Calculated properties

MgLa2 (space group Cmcm, No. 63), +1% biaxial strain in the (001) plane, other dimensions held / r2SCAN meta-GGA / lowest optical phonon at the zone centre (negative if imaginary): 28.02 cm⁻¹
Na2CdI4 (space group Cmmm, No. 65) / DFT (PBEsol) / static dielectric constant: 7.6
Ca6ZrSe8 (space group Fm-3m, No. 225), at 1 GPa / PBEsol0 / volume: 26.0 Å³ per atom
VMoP2 (space group Imm2, No. 44) / PET-MAD-S 1.6 (machine-learned potential) / lowest optical phonon at the zone centre (negative if imaginary): 188.0 cm⁻¹
KCuAgBiCl6 (space group R3, No. 146) / DFT (PBEsol) / electron effective mass: 0.84 electron masses
Li2InRhO4 (space group P2/m) / DFT (PBEsol) / electron effective mass: 0.94 electron masses
MgLaCu2Ge2 (space group P-3m1, No. 164), on the lattice of MgLaPd2Ge2 / DFT (PBEsol) / resistivity times mean free path, ρλ (along c): 13.14 10⁻¹⁶ Ω m²
SnPbGe2 (space group P3m1, No. 156) / DFT (PBEsol) / density of states within about 0.4 eV of the Fermi level: 0.134 states/eV per atom / shear modulus (Hill average): 23.64 GPa / Young's modulus (Hill average): 60.65 GPa / elastic constant C11: 82.16 GPa / elastic constant C12: 31.68 GPa / elastic constant C13: 25.85 GPa
W2V3 (space group Fmmm, No. 69) / r2SCAN meta-GGA (remark: without LO-TO splitting) / highest zone-center phonon: 277 cm⁻¹
Sc3BiAs4O16 (space group P2) / HSE06 hybrid DFT / hole mass (harmonic mean over directions): 1.216 m_e / energy of mixing from BiAsO4 and ScAsO4 in the Pbcn structure: 17.37 meV/atom
Co2Sn3 (space group P-3m1) / HSE06 hybrid DFT / formation energy: 0.26 eV per atom
L12 Fe3Ga (space group Pm-3m, No. 221), +1.5% shear strain between [001] and [110] / DFT (PBEsol) / density of states within about 0.2 eV of the Fermi level: 0.563 states/eV per atom / mean Fermi velocity: 2.604 10⁵ m/s / spin polarisation near the Fermi level: -0.73 % / largest spin moment on one atom: 2.342 μB / energy relative to the unstrained cell: 1.108 meV/atom / shear stress: 2.034 GPa; vs experiment: unstrained Fe3Ga (Fm-3m): ordered moment = 1.7 μB (for Fe)
wurtzite BP / r2SCAN meta-GGA / density: 2.981 g/cm³ / mean distance to the nearest neighbour: 1.957 Å / lattice constant a: 3.188 Å / lattice constant c: 5.290 Å / shortest distance from B to another atom: 1.957 Å; vs experiment: BP (sphalerite, F-43m): density = 2.97 g/cm³ (theoretical (X-ray) density)
Pt2Ag2Zn (space group I4/mmm, No. 139) / r2SCAN meta-GGA / volume: 15.5 Å³ per atom
MoRuNi2 (space group I-4m2, No. 119) / MACE-MPA-0 (machine-learned potential) / shear modulus (Hill average): 91.98 GPa / Young's modulus (Hill average): 244.9 GPa / elastic constant C11: 295.0 GPa / elastic constant C12: 219.1 GPa / elastic constant C13: 198.4 GPa / elastic constant C33: 363.8 GPa
HfTa2NbC4 (space group Pmm2, No. 25) / DFT (PBEsol) / density of states within about 0.2 eV of the Fermi level: 0.324 states/eV per atom / shear modulus (Hill average): 224.5 GPa / Young's modulus (Hill average): 543.9 GPa / Poisson's ratio (Hill average): 0.211 / longitudinal speed of sound in a polycrystal: 6.981 km/s / transverse speed of sound in a polycrystal: 4.224 km/s
Sc2ZnSnO6 (space group R3, No. 146) / DFT (PBEsol) (remark: without LO-TO splitting) / highest zone-center phonon: 632 cm⁻¹
B3As2Sb (space group Imm2) / DD-r2SCANH / calculated smallest direct gap: 2.047 eV
PtNiCuRu (space group Pmmm, No. 47) / vdW-DF-cx / density of states within about 0.4 eV of the Fermi level: 1.527 states/eV per atom
NbAuAl (space group P6_3/mmc, No. 194) / MACE-MPA-0 (machine-learned potential) / lowest optical phonon at the zone centre (negative if imaginary): 82.21 cm⁻¹
Ga6AlBi7 (space group R3m) / r2SCAN meta-GGA (remark: doubtful; metallic, and in good metals electrons carry most of the heat; the lattice part leaves out scattering by electrons, so may be too high) / mean lattice thermal conductivity at 300 K: 15.51 W/(m K) / lattice thermal conductivity across the c axis at 300 K: 16.48 W/(m K) / mean lattice thermal conductivity at 300 K with a single isotope of each element: 15.61 W/(m K)
NaSrGaF6 (space group P312) / HSE06 hybrid DFT / calculated smallest direct gap: 8.610 eV
BaMg3S4 (space group P6_3/mmc, No. 194) / DFT (PBEsol) / calculated smallest direct gap: 2.071 eV
Co3Al2B2 (space group Cmmm) / r2SCAN meta-GGA / formation energy: -0.33 eV per atom
Na3LiTe2 (space group P-4m2) / MACE-MPA-0 (machine-learned potential) / volume: 30.3 Å³ per atom
YRu2GeSi (space group I4mm), +3% biaxial strain in the (001) plane / PET-OMat-S (machine-learned potential) (remark: without LO-TO splitting) / highest zone-center phonon: 363 cm⁻¹
Pt3Cu2 (space group R-3m, No. 166), at 12 GPa / MEAM (force field) / lowest optical phonon at the zone centre (negative if imaginary): 48.91 cm⁻¹
CaAg2Ge2 (space group I4/mmm, No. 139) / r2SCAN meta-GGA / density: 6.539 g/cm³ / mean distance to the nearest neighbour: 2.673 Å / lattice constant a: 4.316 Å / lattice constant c: 10.94 Å / mean distance from the Ag site to its 4 nearest neighbours: 2.650 Å; vs experiment: a = 4.33, c = 10.93 Å (diffraction)
WNi (space group P4/mmm, No. 123) / r2SCAN meta-GGA / density of states within about 0.2 eV of the Fermi level: 0.821 states/eV per atom / mean Fermi velocity: 4.270 10⁵ m/s
Ca3GeO5 (space group P-43m) / HSE12 / bulk modulus: 105 GPa
ScNbIn (space group I4mm, No. 107) / r2SCAN+SOC / volume: 20.8 Å³ per atom
Al2RuCu (space group Fm-3m, No. 225) / BEEF-vdW / lowest optical phonon at the zone centre (negative if imaginary): 151.2 cm⁻¹